[GGA-PBEsol] SiGe (Cc): calculated band gap = 0.43 eV [observed: Si0.5Ge0.5 (alloy, amorphous): optical gap 1.45 eV (film, hydrogenated a-Si,Ge:H, about 50 at.% Ge, glow discharge, Tauc plot)]
[GGA-PBEsol] CsGaOTe (Pmm2): calculated band gap = 0.00 eV
[GGA-PBEsol] ZrHfS4 (Cmmm): calculated band gap = 0.22 eV
[r²SCAN] CdZn4S5 (R3m): calculated band gap = 2.01 eV [observed: CdZn4S5 (alloy, F-43m): band gap 3.25 eV (film, 190 nm, optical absorption)]
[GGA-PBEsol] Cu2InAlO4 (P2/m), -0.75% uniaxial deformation along [010]: calculated band gap = 1.05 eV
[GW (G0W0@PBE)] InAlN2 (Pmn21), at 6 GPa: calculated band gap = 1.99 eV [observed: Al0.5In0.5N (alloy, wurtzite, P63mc): optical gap 2.56 eV (film, sputtered on sapphire, degenerate n-type 10^20-10^21 cm-3, Burstein-Moss shifted)]
[GGA-PBEsol] NbWO5 (Amm2), lattice fixed to that of IrWO5: calculated band gap = 0.00 eV
[PBE0] CsRbMnF6 (F-43m): calculated band gap = 6.28 eV
[r²SCAN] orthorhombic NiGe (Pnma), -2.25% uniaxial strain along [100]: calculated band gap = 0.00 eV
[GGA-PBE] GeSi5C6 (P3m1), lattice fixed to that of SnSi5C6: calculated band gap = 1.79 eV
[DFT-LDA] silver copper sulfide (P4/nmm): calculated band gap = 0.00 eV [observed: AgCuS (room-temperature orthorhombic (beta), Cmc21): band gap 0.9 eV (optical diffuse reflectance)]
[LAK] Hf4AlN3 (P63/mmc), lattice fixed to that of Ti4AlN3: calculated band gap = 0.00 eV
[TPSS] Ga2SbB3N6 (P3m1): calculated band gap = 0.00 eV
[GGA-PBE] WTiO4 (Cmmm), -1.5% biaxial strain in the (100) plane, other dimensions held: calculated band gap = 0.00 eV
[LAK] Mg2ZnO3 (P3m1), P3m1 configuration, 17% heteroatomic pairs: calculated band gap = 2.48 eV
[PBE0@PBE] hexagonal rubidium antimonide (P63/mmc): calculated band gap = 1.28 eV [observed: Rb3Sb (cubic): band gap 1.0 eV (p-type photocathode)]